{"formula": "Mg2CuInS4", "sg": "I-42m", "xc": "DFT (PBEsol)", "C13 [GPa]": 57.03, "C33 [GPa]": 82.55, "C44 [GPa]": 30.19, "isotropic Poisson ratio (VRH)": 0.354, "speed of sound (longitudinal, polycrystalline) [km s⁻¹]": 5.254, "vt (polycrystal) [km s⁻¹]": 2.496}
{"formula": "GaNi2V", "sg": "I4/mmm, #139", "xc": "DFT (PBEsol)", "C13 [GPa]": 204.0, "C33 [GPa]": 212.9, "C44 [GPa]": 118.8, "isotropic Poisson ratio (VRH)": 0.399, "speed of sound (longitudinal, polycrystalline) [km s⁻¹]": 5.620, "vt (polycrystal) [km s⁻¹]": 2.308}
{"formula": "As4Co3CuLa2", "sg": "P-4m2, #115", "xc": "DFT (PBEsol)", "C13 [GPa]": 95.92, "C33 [GPa]": 209.1, "C44 [GPa]": 80.66, "largest local spin magnetic moment μ_spin [Bohr magnetons]": 0.645, "isotropic Poisson ratio (VRH)": 0.285}
{"formula": "CrIr3", "sg": "P63/mmc", "xc": "DFT (PBEsol)", "C13 [GPa]": 196.2, "C33 [GPa]": 679.6, "C44 [GPa]": 174.3, "largest local spin magnetic moment μ_spin [Bohr magnetons]": 0.546, "isotropic Poisson ratio (VRH)": 0.257, "speed of sound (longitudinal, polycrystalline) [km s⁻¹]": 5.660}
{"formula": "CrWCN", "sg": "P3m1", "xc": "DFT (PBEsol)", "C13 [GPa]": 180.4, "C33 [GPa]": 912.9, "C44 [GPa]": 212.3, "isotropic Poisson ratio (VRH)": 0.229, "speed of sound (longitudinal, polycrystalline) [km s⁻¹]": 7.764, "vt (polycrystal) [km s⁻¹]": 4.605}
{"formula": "B2NP", "sg": "P-4m2, #115", "xc": "BEEF-vdW", "C13 [GPa]": 109.8, "C33 [GPa]": 469.9, "C44 [GPa]": 227.0, "isotropic Poisson ratio (VRH)": 0.145, "calculated Vickers hardness (empirical relation) [GPa]": 31.43, "speed of sound (longitudinal, polycrystalline) [km s⁻¹]": 12.55}
{"formula": "LaH2I", "sg": "P-3m1", "xc": "rVV10", "C13 [GPa]": 10.46, "C33 [GPa]": 48.01, "C44 [GPa]": 9.11, "isotropic Poisson ratio (VRH)": 0.263}
{"formula": "Co2ScSn", "sg": "P4/mmm, #123", "xc": "hybrid DFT (HSE06)", "C13 [GPa]": 20.79, "C33 [GPa]": 82.74, "C44 [GPa]": 73.10, "largest local spin magnetic moment μ_spin [Bohr magnetons]": 1.248, "isotropic Poisson ratio (VRH)": 0.112, "speed of sound (longitudinal, polycrystalline) [km s⁻¹]": 4.540, "lab value": "Co2ScSn (Fm-3m): ordered moment 0.55 μB (for Co, magnetization at 5 K)"}
{"formula": "AlMn3Nb2", "sg": "P63/mmc, #194", "xc": "DFT (PBEsol)", "C13 [GPa]": 144.4, "C33 [GPa]": 370.5, "C44 [GPa]": 81.29, "largest local spin magnetic moment μ_spin [Bohr magnetons]": 0.680, "isotropic Poisson ratio (VRH)": 0.371, "speed of sound (longitudinal, polycrystalline) [km s⁻¹]": 6.212}
{"formula": "Ga3Al3B2P8", "sg": "R3m", "xc": "DFT (PBEsol)", "C13 [GPa]": 50.44, "C33 [GPa]": 216.8, "C44 [GPa]": 48.28, "isotropic Poisson ratio (VRH)": 0.259, "calculated Vickers hardness (empirical relation) [GPa]": 8.317}
{"formula": "SrSiAs2", "sg": "I-42d", "xc": "DFT (PBEsol)", "C13 [GPa]": 31.22, "C33 [GPa]": 46.62, "C44 [GPa]": 17.86, "isotropic Poisson ratio (VRH)": 0.319, "speed of sound (longitudinal, polycrystalline) [km s⁻¹]": 4.133, "vt (polycrystal) [km s⁻¹]": 2.130}
{"formula": "CaFeSn3", "sg": "I4mm, #107", "xc": "DFT (PBEsol)", "C13 [GPa]": 51.42, "C33 [GPa]": 87.95, "C44 [GPa]": 12.31, "largest local spin magnetic moment μ_spin [Bohr magnetons]": 1.232, "isotropic Poisson ratio (VRH)": 0.370, "speed of sound (longitudinal, polycrystalline) [km s⁻¹]": 3.662}
{"formula": "Al2Co3Mn", "sg": "P4/mmm, #123", "xc": "DFT (PBEsol)", "C13 [GPa]": 155.8, "C33 [GPa]": 294.7, "C44 [GPa]": 151.2, "largest local spin magnetic moment μ_spin [Bohr magnetons]": 2.570, "isotropic Poisson ratio (VRH)": 0.261, "speed of sound (longitudinal, polycrystalline) [km s⁻¹]": 7.119}
{"formula": "AlMn5Nb4", "sg": "P4/mmm, #123", "xc": "DFT (PBEsol)", "C13 [GPa]": 135.5, "C33 [GPa]": 391.3, "C44 [GPa]": 63.39, "largest local spin magnetic moment μ_spin [Bohr magnetons]": 0.632, "isotropic Poisson ratio (VRH)": 0.325, "speed of sound (longitudinal, polycrystalline) [km s⁻¹]": 6.396}
{"formula": "Co3Pd2Ni3", "sg": "P3m1", "xc": "DFT (PBEsol)", "C13 [GPa]": 136.7, "C33 [GPa]": 384.0, "C44 [GPa]": 67.40, "largest local spin magnetic moment μ_spin [Bohr magnetons]": 1.877, "isotropic Poisson ratio (VRH)": 0.325}
{"formula": "FeNi2Rh", "sg": "P4/mmm, #123", "xc": "DFT (PBEsol)", "C13 [GPa]": 178.5, "C33 [GPa]": 330.3, "C44 [GPa]": 153.8, "largest local spin magnetic moment μ_spin [Bohr magnetons]": 2.910, "isotropic Poisson ratio (VRH)": 0.294}